{"formula": "B20 ruthenium monosilicide", "case": "uniaxial strain ε = -1% along [110]", "xc": "TPSSh", "theoretical bandgap [eV]": 0.58, "measured": "unstrained RuSi (P213): band gap = 0.26 eV (electrical transport)"}
{"formula": "RbCdBiI6", "sg": "P312", "xc": "DFT-HSE06", "theoretical bandgap [eV]": 3.60}
{"formula": "ordered Sn0.2Ge0.4Si0.4", "sg": "Cm", "xc": "HISS", "theoretical bandgap [eV]": 0.80}
{"formula": "Ba2AuAs", "sg": "R3m", "xc": "evGW0@r²SCAN", "theoretical bandgap [eV]": 1.13}